Within rev-vdW-DF2, SnS2 (space group R-3m, #166) (at a pressure of 2 GPa) is found to have a volume of 22 Å³/atom.
Sr2Ag2TiSe5 (space group C2/m, #12) was studied in optPBE-vdW, where its calculated band gap equals 0.0 eV.
Within BEEF-vdW, Fe3Cu (space group Pm-3m, #221) (remark: doubtful) is found to have a volume of 12 Å³/atom.
Cs2PbHgCl6 (space group Fm-3m) (-2.4% uniaxial strain along [111]) was studied in TASK (remark: doubtful), where its electron effective mass equals 0.31 m_e.
C18H4Br4N4S4 (space group P-1) was studied in SCAN0, where its calculated band gap equals 2.9 eV.
CuZn2P2O8 (space group P-1, #2) was studied in DFT-PBEsol, where its magnetic moment equals 0.1 μB/atom.
Al3Mo2Cu (space group P4/mmm) was studied in HISS, where its density of states within about 0.2 eV of the Fermi level equals 0.338 states/eV per atom, its shear modulus (Hill average) equals 64.85 GPa, its Young's modulus (Hill average) equals 169.6 GPa, its elastic constant C11 equals 232.5 GPa, its elastic constant C12 equals 117.8 GPa and its elastic constant C13 equals 85.05 GPa.
Within DFT-PBEsol, NbMoCo (space group Cm, #8) (I4mm-type ordering) is found to have a density of states within about 0.4 eV of the Fermi level of 0.964 states/eV per atom.
Within DFT (r2SCAN), Cu2GeTe3 (space group Imm2, #44) (at a pressure of 2 GPa) is found to have a bulk modulus of 65 GPa.
Within hybrid DFT (HSE06), CuBS2 (space group P2_1, #4) (uniaxially strained by +1.5% along [001]) is found to have a calculated smallest direct gap of 2.273 eV, a hole mass (harmonic mean over directions) of 1.353 m_e, an energy relative to the unstrained cell of 1.495 meV/atom and a uniaxial stress, positive in tension of 1.988 GPa. As measured, CuBS2 (I-42d) has an optical gap of 3.61 eV (at an unstated temperature, by diffuse reflectance, on a powder).
BaSrHfS4 (space group Cmmm, #65) was studied in hybrid DFT (HSE06) (remark: doubtful), where its hole mass (harmonic mean over directions) equals 0.813 m_e.
Within DFT-PBEsol, Ni4Cu2InGa (space group I4/mmm, #139) is found to have a density of states within about 0.2 eV of the Fermi level of 0.326 states/eV per atom.
CrHfF6 (space group I4/mmm, #139) (ferromagnetic (110) sheets with alternating magnetization) was studied in hybrid DFT (HSE06) (remark: doubtful: it includes the strain energy of another functional's geometry), where its energy relative to the ferromagnetic start equals -4.35 meV per Cr atom.
Within DD-r2SCANH, stannite Cu2ZnSiS4 is found to have an onset of strong absorption (10 per μm) of 3.754 eV, a reflectance at 589 nm of 19.81 %, a refractive index at 589 nm of 2.604, an extinction coefficient at 589 nm of 0.000, a refractive index at 193 nm of 2.946 and an extinction coefficient at 193 nm of 1.179.
V12Sn2SiGe (space group Fm-3) was studied in PET-OMat-S (machine-learned potential), where its volume equals 14 Å³/atom.
Within hybrid DFT (HSE06), rock-salt InAs (at a pressure of 2 GPa) is found to have a volume of 22 Å³/atom. As measured, InAs (F-43m) at ambient pressure has a volume of 27.79 Å³/atom (diffraction).